{"formula": "matlockite-type CaFCl", "xc": "DFT (LDA)", "V/N [Å³/atom]": 15.9, "observed": "volume = 17.23 Å³/atom (diffraction)"}
{"formula": "L12 ScGa3", "sg": "Pm-3m", "xc": "revPBE", "average DOS within approximately ±0.2 eV of the Fermi level [states/eV per atom]": 0.465, "Fermi-surface average of vF [10⁵ m/s]": 5.945}
{"formula": "tetragonal La2NiZrO6", "sg": "P4/mmm", "xc": "SevenNet-l3i5 (machine-learned potential)", "lowest Γ-point phonon frequency excluding acoustic modes (imaginary reported as negative) [1/cm]": -163.7}
{"formula": "SiGe", "sg": "R-3m", "xc": "DFT-PBEsol", "cell parameter a [angstrom]": 3.932, "c [angstrom]": 19.22, "ρ [g/cm³]": 3.898, "average distance from each atom to its closest neighbor [angstrom]": 2.377, "smallest first-neighbour distance of germanium [angstrom]": 2.407, "longest Ge bond length in the first coordination shell [angstrom]": 2.463}
{"formula": "BiScSeTe2", "case": "nanosheet, uniaxial ε = +2.4% along the shortest lattice translation", "xc": "DFT-PBEsol", "in-plane transverse strain [%]": -0.494}
{"formula": "wurtzite ZnO", "sg": "P63mc", "xc": "PBE+D4", "shear modulus (VRH average) [GPa]": 39.40, "polycrystalline Young's modulus (Hill) [GPa]": 107.8, "elastic stiffness constant C11 [GPa]": 193.8, "elastic stiffness constant C12 [GPa]": 116.2, "elastic stiffness constant C13 [GPa]": 102.0, "observed": "shear modulus = 45.6 GPa (polycrystal, 298 K, density 5700 kg/m3, read from graph), Young's modulus = 124 GPa (wurtzite, Voigt average from measured single-crystal stiffnesses), C11 = 209.7 GPa (single crystal), C12 = 117 GPa (wurtzite, 298 K), C13 = 105.1 GPa (single crystal)"}
{"formula": "orthorhombic PdNiSi2", "sg": "Pmn2_1", "case": "-1.2% (010) biaxial strain", "xc": "DFT-PBE", "average DOS within approximately ±0.2 eV of the Fermi level [states/eV per atom]": 0.296}
{"formula": "cubic Nb3Rh", "sg": "Pm-3n", "case": "+0.8% (001) biaxial strain", "xc": "DFT-PBEsol", "average DOS within approximately ±0.2 eV of the Fermi level [states/eV per atom]": 0.771, "elastic strain energy [meV per atom]": 2.448, "mean biaxial stress (tension positive) [GPa]": 3.584}
{"formula": "rhombohedral Ni3Cu3Sn2", "sg": "R-3m", "case": "pressure: 10 GPa", "xc": "MACE-MPA-0 (machine-learned potential)", "V/N [Å³/atom]": 12.8}
{"formula": "hexagonal NbWS2Te2", "sg": "P-6m2", "xc": "rev-vdW-DF2", "average DOS within approximately ±0.2 eV of the Fermi level [states/eV per atom]": 0.697}
{"formula": "orthorhombic Cd2Zn6SeS5Te2", "sg": "Cmm2", "case": "+2% (001) biaxial strain", "xc": "DFT-PBE", "longest Cd bond length in the first coordination shell [angstrom]": 2.653, "strain perpendicular to the (001) plane [%]": -2.456}
{"formula": "Co5Ni2SiGe3", "sg": "P-6m2", "case": "at 6 GPa", "xc": "SevenNet-l3i5 (machine-learned potential)", "V/N [Å³/atom]": 11.8}
{"formula": "BaH2Cu3V2O10", "sg": "C2/m", "case": "+1% biaxial strain in the (010) plane", "xc": "PET-MAD-S 1.6 (machine-learned potential)", "V/N [Å³/atom]": 11.8, "observed": "unstrained BaH2Cu3V2O10 (C2/m): volume = 11.64 Å³/atom (diffraction)"}
{"formula": "ZrTiN2", "sg": "Cmmm", "case": "+1% biaxial strain in the (010) plane", "xc": "DFT-r2SCAN", "V/N [Å³/atom]": 11.0}
{"formula": "orthorhombic MgSiN2", "sg": "Pna21", "case": "-1.2% biaxial strain in the (010) plane", "xc": "PBE0@PBE", "theoretical smallest valence-to-conduction band gap at the same k-point [eV]": 6.700, "observed": "MgSiN2 (Pna21): smallest direct gap = 6.35 eV (film, optical transmittance)"}
{"formula": "trigonal Al4As3Bi", "sg": "P3m1", "xc": "SevenNet-l3i5+D3(BJ) (machine-learned potential)", "enthalpy of formation [eV atom⁻¹]": -0.24}
{"formula": "zircon-type ZrSiO4", "case": "+1.5% (001) biaxial strain", "xc": "HSE06@PBE", "theoretical VBM–CBM gap [eV]": 6.76, "observed": "unstrained ZrSiO4 (body-centred tetragonal, I41/amd): band gap = 6.5 eV (approximate experimental value)"}
{"formula": "tetragonal HgZn2Sn3P6", "sg": "P-4m2", "case": "-1.5% (001) biaxial strain", "xc": "DFT-PBE", "V/N [Å³/atom]": 23.8}
{"formula": "monoclinic CuZnV2O7", "sg": "C2", "xc": "PBE+U", "cell parameter a [angstrom]": 7.821, "b-axis length [angstrom]": 8.220, "c [angstrom]": 10.27, "β angle of the conventional unit cell [degrees]": 110.2}
{"formula": "tetragonal LaVO4", "sg": "I4_1/amd", "case": "under biaxial strain of +2% in the (100) plane, other dimensions fixed", "xc": "DFT-PBE", "elastic strain energy [meV per atom]": 10.14, "mean biaxial stress (tension positive) [GPa]": 5.164}
{"formula": "SiO2", "sg": "Fd-3m", "case": "-2.4% uniaxial strain along [111]", "xc": "DFT (LDA)", "lowest Γ-point phonon frequency excluding acoustic modes (imaginary reported as negative) [1/cm]": -119.0}
{"formula": "orthorhombic TaWGe4", "sg": "Cmmm", "xc": "PET-OMAD-S (machine-learned potential)", "enthalpy of formation [eV atom⁻¹]": -0.13}
{"formula": "wurtzite GaP", "case": "under biaxial strain of +2% in the (10-10) plane, other dimensions fixed", "xc": "CHGNet 0.3.0 (machine-learned potential)", "remark": "without LO-TO splitting", "highest Γ-point phonon frequency [1/cm]": 207, "observed": "unstrained GaP (zinc blende, F-43m): highest zone-centre phonon = 367 cm⁻¹ (Raman spectroscopy)"}
{"formula": "rhombohedral AlBP2", "sg": "R3m", "xc": "PW91", "enthalpy of formation [eV atom⁻¹]": -0.31}
{"formula": "Sb3AsSe3", "sg": "R3m", "case": "+2.4% uniaxial strain along [1-100]", "xc": "r²SCAN+rVV10", "theoretical VBM–CBM gap [eV]": 1.41}
{"formula": "cubic BaSrTi2O6", "sg": "Fm-3m", "case": "-1.5% (001) biaxial strain", "xc": "PET-OMAD-S (machine-learned potential)", "V/N [Å³/atom]": 11.9}
{"formula": "tetragonal LaYAl2O6", "sg": "P4/mmm", "xc": "SevenNet-l3i5 (machine-learned potential)", "lowest Γ-point phonon frequency excluding acoustic modes (imaginary reported as negative) [1/cm]": -162.4}
{"formula": "hexagonal CdGa2SnO6", "sg": "P-6m2", "xc": "DFT-PBEsol", "average DOS within approximately ±0.2 eV of the Fermi level [states/eV per atom]": 0.107}
{"formula": "orthorhombic TaNbMo2Al12", "sg": "Pmmm", "case": "uniaxial strain ∥ [100]: -2.4%", "xc": "DFT-r2SCAN", "cell parameter a [angstrom]": 3.701, "b-axis length [angstrom]": 7.763, "c [angstrom]": 8.435, "ρ [g/cm³]": 5.410, "average distance from each atom to its closest neighbor [angstrom]": 2.670, "smallest first-neighbour distance of molybdenum [angstrom]": 2.608}
{"formula": "GdLaSi4", "sg": "I-4m2", "xc": "DFT (LDA)", "magnetization M [μB per atom]": 1.13}
{"formula": "orthorhombic LiCuV2O4", "sg": "Imma", "xc": "PBE+U", "cell parameter a [angstrom]": 6.094, "b-axis length [angstrom]": 8.498, "c [angstrom]": 6.065}
{"formula": "trigonal In3GaSe3S", "sg": "P3m1", "case": "under biaxial strain of +3% in the (0001) plane, other dimensions fixed", "xc": "PBE+D3(BJ)", "lowest Γ-point phonon frequency excluding acoustic modes (imaginary reported as negative) [1/cm]": 17.09}